First-principles data

A (11-20) slab of K6O2Se (space group P-31m, no. 162) (13.8 Å thick film) was studied in vdW-DF2, where its electron affinity equals 2.1 eV.
Within r2SCAN+SOC, a neutral Ru-site vacancy (V(Ru)) in Hf2RuZn (space group P4/mmm, no. 123) (32-atom supercell) is found to have a density of states within about 0.4 eV of the Fermi level of 0.418 states/eV per atom.
BaCoGa4 (space group Pmma, no. 51) was studied in DFT (PBEsol), where its density of states within about 0.4 eV of the Fermi level equals 0.465 states/eV per atom.
Within DFT (PBEsol), the (111) surface of Cs2WBr6 (space group Fm-3m) (12.2 Å film) is found to have a surface energy of 0.1 J/m².
A Pd-for-Sn substitution (Pd(Sn)) in rutile tin(IV) oxide (1 in every 8 substituted) was studied in DFT (PBEsol), where its substitution energy equals 4.3 eV.
A (110) slab of Ti2NbSb (space group P4/mmm, no. 123) (12.2 Å thick film) was studied in MACE-MPA-0 (machine-learned potential), where its surface energy equals 1.3 J/m².
Within DFT (r2SCAN), Rh substituting for Pt (site 3 of 3) in a sheet of Pt2S3Se (1 in 12) is found to have a calculated widest gap near the Fermi level of 1.667 eV and a calculated gap between filled and empty levels of 0.000 eV.
IrPtCo6Ni2 (space group Pm, no. 6) was studied in DFT (r2SCAN), where its mean distance from Ir to its 12 nearest neighbours equals 2.603 Å and its mean distance from Pt to its 12 nearest neighbours equals 2.613 Å.
Co2Ni (space group I4/mmm, no. 139) was studied in DFT-LDA, where its magnetic moment equals 1.3 μB per atom.
Within SevenNet-0 (machine-learned potential), NaLiMn2Cl6 (space group R3, no. 146) is found to have a formation energy of -1.4 eV per atom.
A sheet of PtS2 (space group P63mc) (1 layer) was studied in HSE06+D3(BJ), where its ionization energy equals 7.0 eV.
Within DFT (r2SCAN), a neutral Sb-site vacancy (V(Sb)) (site 2 of 2) in Ga3PSb2 (space group R3, no. 146) (24-atom supercell) is found to have a calculated gap between filled and empty levels of 0.000 eV.
NaAgF2 (space group C2/m, no. 12) was studied in SevenNet-l3i5 (machine-learned potential), where its volume equals 16 Å³ per atom.
Within DFT (r2SCAN), a neutral P-site vacancy (V(P)) in FePSe (space group P2_1/c, no. 14) (48-atom supercell) is found to have a calculated widest gap near the Fermi level of 0.530 eV.
Within DFT (r2SCAN), Fe2PtNi5 (space group Pbam, no. 55) is found to have a volume of 12 Å³ per atom.
Within DFT (r2SCAN), a (311) slab of L12 NbIr3 (5.9 Å thick film) is found to have a surface energy of 3.5 J/m².
Within PBEsol+DMFT, a Mn-for-Al substitution (Mn(Al)) in D03-ordered triiron aluminide (1 in every 8 substituted) is found to have a largest lasting moment of a d shell in the paramagnet of 2.803 μB and a largest instantaneous moment of a d shell of 3.175 μB.
Within hybrid DFT (HSE06), neutral Zn on the Se site (Zn(Se)) (site 2 of 3) in Zn2SSe (space group P1, no. 1) (36-atom supercell, referenced to the pure elements) (remark: doubtful: it includes the strain energy of another functional's geometry) is found to have a formation energy of 5.0 eV.
Experimentally, MgC2 (P42/mnm) has a = 3.934, c = 5.021 Å (powder, diffraction) and a density of 2.1 g/cm³ (tetragonal). magnesium dicarbide (space group P4_2/mnm, no. 136) was studied in hybrid DFT (HSE06), where its lattice constant a equals 3.928 Å, its lattice constant c equals 4.948 Å, its density equals 2.102 g/cm³, its mean distance to the nearest neighbour equals 1.547 Å and its shortest distance between two atoms equals 1.242 Å.
A F-for-O substitution (F(O)) (next to 2 Ru) in Ca2Ru2O7 (space group I4_1/amd, no. 141) (1 in every 28 substituted) was studied in SevenNet-l3i5 (machine-learned potential), where its substitution energy equals -1.5 eV.
A (10-10) slab of VIrGa (space group P-62m, no. 189) (18.6 Å thick film) was studied in DFT (r2SCAN), where its mean distance to the nearest neighbour equals 2.534 Å, its distance between the film's outermost nuclei equals 16.89 Å and its shortest distance between two atoms equals 2.434 Å.
A (100) slab of RhGeTe (space group Pbca, no. 61) (9.5 Å thick film) was studied in hybrid DFT (HSE06), where its calculated band gap equals 0.4 eV.
Si substituting for Al in Zr2InAl (space group P4/mmm) (1 in 8) was studied in hybrid DFT (HSE06) (remark: doubtful: it includes the strain energy of another functional's geometry), where its substitution energy equals -0.3 eV.
Within r2SCAN+D3(BJ)-ATM, a neutral Cu interstitial in SrCa2CuF8 (space group P-1) (36-atom cell) is found to have a net spin moment of the cell of 2 μB and a largest spin moment on one atom of 0.528 μB.
A (010) slab of Sc3In2Se6 (space group C2/m, no. 12) (17.3 Å thick film) was studied in DFT (r2SCAN), where its calculated band gap equals 0.0 eV.
Within hybrid DFT (HSE06), Pd5Ni (space group C2/m, no. 12) is found to have a magnetic moment of 0.5 μB per atom.
Within r2SCAN+D3(BJ)-ATM, neutral In on the Sc site (In(Sc)) (site 2 of 2) in Sc3In3Ga2N8 (space group C2/m, no. 12) (48-atom supercell, referenced to the pure elements) is found to have a formation energy of 4.5 eV.
Within DFT (r2SCAN), a neutral Zn vacancy in RhPt2Zn4 (space group I4/mmm) (28-atom cell) is found to have a density of states within about 0.4 eV of the Fermi level of 0.270 states/eV per atom.
A (101) slab of RhCoP (space group P4/nmm, no. 129) (9.0 Å thick film) was studied in hybrid DFT (HSE06), where its density of states within about 0.2 eV of the Fermi level equals 0.203 states/eV per atom, its spin polarisation near the Fermi level equals 10.95 % and its largest spin moment on one atom equals 1.778 μB.
Within N12-SX, a (11-20) slab of Cd3ZnS2Te2 (space group P3m1, no. 156) (4.3 Å thick film) is found to have a calculated band gap of 3.3 eV.
A Bi-for-Si substitution (Bi(Si)) (site 6 of 7) in Si7C3Ge4 (space group P1, no. 1) (1 in every 14 substituted) was studied in DFT-LDA (remark: doubtful: it includes the strain energy of another functional's geometry), where its substitution energy equals 1.8 eV.
Within PET-MAD-S 1.6 (machine-learned potential), an In-for-B substitution (In(B)) (next to 1 As and 3 P) in Al3B3P4As2 (space group Cm, no. 8) (1 in every 6 substituted) is found to have a substitution energy of -0.5 eV.